First-principles data

PET-OMAD-S (machine-learned potential) run on Ta3C2 [R3m] (remark: without LO-TO splitting) finished: highest Γ-point phonon frequency = 687 cm⁻¹
SevenNet-0 (machine-learned potential) run on Hg₃SSe₂ [I-4m2, #119], on the lattice of Cd3SSe2 (remark: without LO-TO splitting) finished: highest Γ-point phonon frequency = 221 cm⁻¹
PET-MAD-S 1.6 (machine-learned potential) run on Sc3BSn [Pm-3m], on the lattice of Sc3BPb (remark: without LO-TO splitting) finished: highest Γ-point phonon frequency = 487 cm⁻¹
r2SCAN run on Ge₃As₄ [I-43d, #220], +1.6% biaxial strain in the (001) plane (remark: doubtful: differences from other cells or methods may come from unequal k-meshes, smearings or other settings; without LO-TO splitting) finished: highest Γ-point phonon frequency = 267 cm⁻¹
MACE-MPA-0 (machine-learned potential) run on WC₂ [P6₂22, #180] (remark: without LO-TO splitting) finished: highest Γ-point phonon frequency = 583 cm⁻¹
Stillinger-Weber (force field) run on ZnHgTe₂ [P-4m2, #115] (remark: without LO-TO splitting) finished: highest Γ-point phonon frequency = 260 cm⁻¹
SevenNet-l3i5 (machine-learned potential) run on LuYCe₂O₆ [P3m1, #156] (remark: without LO-TO splitting) finished: highest Γ-point phonon frequency = 461 cm⁻¹
LDA run on BaTiO3 [Pm-3m] (remark: without LO-TO splitting) finished: highest Γ-point phonon frequency = 481 cm⁻¹ [measured: BaTiO3 (P4mm): highest zone-centre phonon = 519 cm⁻¹ (polycrystal, Raman)]
WC run on BiInBa [P6₃/mmc, #194] (remark: without LO-TO splitting) finished: highest Γ-point phonon frequency = 118 cm⁻¹
PBEsol run on K2NiF4-type Ca2SiO4 [I4/mmm], +2% biaxial strain in the (110) plane, other dimensions held (remark: without LO-TO splitting) finished: highest Γ-point phonon frequency = 709 cm⁻¹
MACE-MPA-0 (machine-learned potential) run on Pb₂Nb₃Ta₃ [Pmm2, #25] (remark: without LO-TO splitting) finished: highest Γ-point phonon frequency = 152 cm⁻¹
PET-OMat-S (machine-learned potential) run on 4H-germanium, +2.25% shear strain between [1-100] and [0001] (remark: without LO-TO splitting) finished: highest Γ-point phonon frequency = 278 cm⁻¹ [measured: unstrained Ge (diamond type, Fd-3m): highest zone-centre phonon = 301 cm⁻¹ (Raman scattering)]